Simulation summary

crystal; space group; case; theory; remark; result; experiment
ordered GeS0.5Se0.5; P21/m; -; WC; -; hole mass (harmonic mean over directions) 0.452 m_e; -
ordered Mg0.6Zn0.4O; R-3m; point defect Al_Zn, 1 in 8; DFT-PBEsol; -; "lattice constant a 3.004 Å; lattice constant c 36.72 Å; mean distance from the doped site to its 6 nearest neighbours 1.975 Å; change in volume per atom 0.622 %"; -
Ga3P2As; Cmc21; (110) surface, 3.8 Å film; HSE06@PBE; -; ionization energy 6.15 eV; -
Al5GaN6; P31m; -; MACE-MPA-0 (machine-learned potential); -; formation energy -1.31 eV/atom; -
Ru2PSb; Pmn21; -; PET-OMAD-S (machine-learned potential); -; volume 15.3 Å³/atom; -
Bi3SbTe6; Cm; atomically thin sheet, 2 layers; HSE03; -; ionization energy 5.09 eV; -
AuCu3; P-6m2; -; PW91; -; formation energy 0.07 eV/atom; AuCu3 (Pm-3m): formation enthalpy = -28.45 kJ/mol, or -0.07372 eV/atom (quoted from Orr)
ordered Sn0.375Si0.625; P3m1; point defect Ga_Si (site 4 of 5), 1 in 20; DFT-PBE; doubtful: it includes the strain energy of another functional's geometry; substitution energy -0.01 eV; -
Se2V; -; point defect Sb_V in a sheet, under +1.6% of biaxial strain in its plane, 1 in 12; DFT (LDA); "not the ground state; doubtful: it includes the strain energy of another functional's geometry"; substitution energy 2.50 eV; -
ZrNb2CN2; Immm; (010) surface, 4.5 Å film; DFT-r2SCAN; -; surface energy 1.42 J/m2; -
SiTi(110) surface; Fm-3m; 3.6 Å film; DFT-PBE; -; calculated band gap 0.00 eV; bulk SiTi (Pnma): band gap = 0 eV (metallic, no gap)
GaIn2SeTe2; P3m1; point defect V_In[0] (next to 6 Te), 24-atom cell, from the pure elements; MACE-MPA-0 (machine-learned potential); -; formation energy 0.53 eV; -
C3GeSi4; P-43m; -; DFT (LDA); -; energy of mixing from SiC and SiGe in the F-43m structure 391.4 meV/atom; -
β-F2Pb(111) surface; -; 6.9 Å film; DFT-HSE06; -; calculated band gap 5.80 eV; bulk F2Pb (cubic, Fm-3m): band gap = 5.0 eV
MgZnO2; R-3m; (11-20) surface, 7.5 Å film; HSEsol; -; calculated smallest direct gap 2.324 eV; MgZnO2 (alloy, P63mc): band gap = 4.5 eV (film)
In2N5Y3(11-20) surface; R-3m; 6.9 Å film; DFT-PBE; -; surface energy 1.73 J/m2; -